DFT results

r2SCAN run on BaMn4F12 [P4/mmm] finished: modulus of rigidity = 30 GPa, E = 81 GPa
r2SCAN run on Ni2B [Fddd] finished: average volume per atom = 8.5 Å3/atom [experiment: Ni2B (I4/mcm): volume = 8.82 Å³/atom (diffraction)]
r2SCAN run on ScZr3N5 [Pbam] finished: heat of formation = -1.83 eV per atom
r²SCAN+rVV10 run on chromium trihydride [R-3c] finished: highest magnetic moment on any atom = 2.17 μB, saturation magnetic polarisation Js = 0.00 T, FM stabilisation energy against the most favourable competing order = -171.6 meV per magnetic atom
B3LYP run on Mg2TaN3 [C2/m] finished: theoretical min. direct gap = 3.00 eV, theoretical band gap in the presence of spin-orbit coupling = 2.59 eV, crystal density = 7.11 g cm⁻³, decomposition energy ΔEd (compound minus competing phases) = 59 meV atom⁻¹
r²SCAN+U run on Fe4Pt3O12 [P63/mmc] finished: modulus of rigidity = 71 GPa, E = 189 GPa
r2SCAN run on magnesium orthosilicate [Fd-3m], (310) surface finished: surface energy γ = 1.81 J/m^2
r2SCAN run on BaRu2O5 [P-1] finished: heat of formation = -1.69 eV per atom
r2SCAN run on MnNb2N3 [Pca21] finished: heat of formation = -1.02 eV per atom
r2SCAN run on Ti2Zn3Sn [Amm2] finished: crystal density = 7.03 g cm⁻³, decomposition energy ΔEd (compound minus competing phases) = 31 meV atom⁻¹, energy of cohesion = 3.11 eV per atom, Fermi-level density of states = 0.46 per eV per atom
r²SCAN+U run on TiV2O6 [P42/m] finished: highest magnetic moment on any atom = 0.79 μB, saturation magnetic polarisation Js = 0.26 T, FM stabilisation energy against the most favourable competing order = 2 meV per magnetic atom
r2SCAN run on Mn2CrS3 [Ibam] finished: average volume per atom = 20.0 Å3/atom
r²SCAN+rVV10 run on Te2Se [P63mc] finished: average volume per atom = 30.5 Å3/atom
r2SCAN run on Li2HgZnI4 [I-42m], (110) surface finished: surface energy γ = 0.01 J/m^2
derived from G0W0@HSE06 run on Na15Sn4ReO18F2 [P2], start: HSE06 finished: one-shot GW bandgap correction ΔEg on top of HSE06 = 1.72 eV
r2SCAN run on LiYV2O6 [P42/nmc] finished: crystal density = 4.87 g cm⁻³, energy of cohesion = 6.12 eV per atom, Fermi-level density of states = 0.417 per eV per atom
r²SCAN+DMFT at 600 K with a fixed double counting run on Ti15MnC10 [R3m], double counting: fixed, bands: r2scan, kelvin: 600 finished: magnetic-ion PDOS normalized to the total DOS at the poorer DMFT gap edge (0 when the gap is absent or determined by a wide band) = 0.00 %
HSE06 run on cubic BaF2 [Fm-3m] finished: theoretical band gap = 8.76 eV [experiment: band gap = 10.6 eV]
r2SCAN run on YMn3C [Pm-3m] finished: average volume per atom = 14.6 Å3/atom
r2SCAN run on ZnFe2GeN4 [P2221] finished: heat of formation = -0.23 eV per atom
r²SCAN+rVV10 run on La2Yb2Te5 [I4/mmm] finished: crystal density = 6.57 g cm⁻³, decomposition energy ΔEd (compound minus competing phases) = 267 meV atom⁻¹, energy of cohesion = 4.43 eV per atom, Fermi-level density of states = 0.98 per eV per atom
r2SCAN run on Nb3N4 [Pbcn] finished: magnetic moment = 0.00 μB/atom
r2SCAN run on Zr3O [R-3m], (01-12) surface finished: surface energy γ = 1.80 J/m^2
r²SCAN+rVV10 run on SiB2CS2 [R-3m] finished: bulk modulus = 73 GPa